Simulation summary

rhombohedral TiAl2NbCo8 (R3m); MACE-MPA-0 (machine-learned potential) (remark: without LO-TO splitting); highest Γ-point phonon frequency: 355 cm^-1
tetragonal Au3Se2 (P-42_1m); PET-MAD-S 1.6 (machine-learned potential) (remark: without LO-TO splitting); highest Γ-point phonon frequency: 191 cm^-1
Mg5Hg2SeTe6 (Imm2); PET-MAD-S 1.6+D3(BJ) (machine-learned potential) (remark: without LO-TO splitting); highest Γ-point phonon frequency: 294 cm^-1
rhombohedral Ru4GeSn3 (R3); SevenNet-l3i5 (machine-learned potential) (remark: without LO-TO splitting); highest Γ-point phonon frequency: 245 cm^-1
In2NAs (P-4m2); revPBE+D3(BJ) (remark: without LO-TO splitting); highest Γ-point phonon frequency: 414 cm^-1
tetragonal ScNbO4 (scandium orthoniobate) (P-4m2); SevenNet-0 (machine-learned potential) (remark: without LO-TO splitting); highest Γ-point phonon frequency: 625 cm^-1
orthorhombic TaNbP2 (Imm2); PBE (remark: without LO-TO splitting); highest Γ-point phonon frequency: 391 cm^-1
hexagonal WS2 (tungsten disulphide) (P6_3/mmc), +3.6% biaxial strain in the (0001) plane; PET-OMat-S+D3(BJ) (machine-learned potential) (remark: without LO-TO splitting); highest Γ-point phonon frequency: 422 cm^-1; vs experimental value: WS2 (P63/mmc): highest zone-centre phonon = 438 cm⁻¹ (at 300 K, by infrared reflectance, on a pressed pellet)
tetragonal TiO2 (titania) (P4_2/mnm), on the lattice of VO2; LDA (remark: without LO-TO splitting); highest Γ-point phonon frequency: 905 cm^-1; vs experimental value: unstrained TiO2 (rutile, P42/mnm): highest zone-centre phonon = 24.78 THz (B2g mode, Raman scattering)
tetragonal AgCuBr2 (P-4m2), on the lattice of AgCuCl2; PET-MAD-S 1.6+D3(BJ) (machine-learned potential) (remark: without LO-TO splitting); highest Γ-point phonon frequency: 218 cm^-1
PbCl2 (lead dichloride), ultrathin sheet, +1.5% biaxial strain in its plane; PBE (remark: without LO-TO splitting); highest Γ-point phonon frequency: 169 cm^-1
ZrMoN2 (P-3m1); PBEsol (remark: without LO-TO splitting); highest Γ-point phonon frequency: 572 cm^-1
orthorhombic Ti2TaMoSi4 (Pmm2); SevenNet-l3i5 (machine-learned potential) (remark: without LO-TO splitting); highest Γ-point phonon frequency: 401 cm^-1
tetragonal Ca2YCP (P4/mmm); PET-OMAD-S (machine-learned potential) (remark: without LO-TO splitting); highest Γ-point phonon frequency: 427 cm^-1
MoS2 (molybdenum(IV) sulfide), ultrathin sheet; Stillinger-Weber (force field) (remark: without LO-TO splitting); highest Γ-point phonon frequency: 506 cm^-1
rhombohedral InAl2BP4 (R3m); GFN1-xTB (tight binding) (remark: without LO-TO splitting); highest Γ-point phonon frequency: 657 cm^-1
trigonal Hf5MoC4 (P-3m1); MACE-MPA-0 (machine-learned potential) (remark: without LO-TO splitting); highest Γ-point phonon frequency: 600 cm^-1
Pd2CuIn (P-6m2); PET-MAD-S 1.6 (machine-learned potential) (remark: without LO-TO splitting); highest Γ-point phonon frequency: 200 cm^-1
2H delafossite copper(I) aluminate, -1.2% biaxial strain in the (0001) plane; rigid-ion Morse (force field) (remark: without LO-TO splitting); highest Γ-point phonon frequency: 991 cm^-1; vs experimental value: unstrained CuAlO2 (delafossite 3R, R-3m): highest zone-centre phonon = 773 cm⁻¹ (powder, 300 K, Raman spectroscopy)
berlinite (aluminum orthophosphate) (P3_121), on the lattice of GaPO4; PBEsol (remark: without LO-TO splitting); highest Γ-point phonon frequency: 1201 cm^-1
rock-salt calcia (Fm-3m), +1% biaxial strain in the (001) plane; r2SCAN+D3(BJ)-ATM (remark: without LO-TO splitting); highest Γ-point phonon frequency: 305 cm^-1; vs experimental value: unstrained CaO (Fm-3m): highest zone-centre phonon = 311 cm⁻¹
trigonal GeSSe (P3m1); PBE+D3(BJ) (remark: without LO-TO splitting); highest Γ-point phonon frequency: 350 cm^-1
tetragonal Cd2SSe (P-4m2), +1% uniaxial strain along [100]; PBEsol+D3 (remark: without LO-TO splitting); highest Γ-point phonon frequency: 271 cm^-1
orthorhombic MoAg (Cmmm), +2.4% uniaxial strain along [100], other dimensions held; PBEsol (remark: without LO-TO splitting); highest Γ-point phonon frequency: 201 cm^-1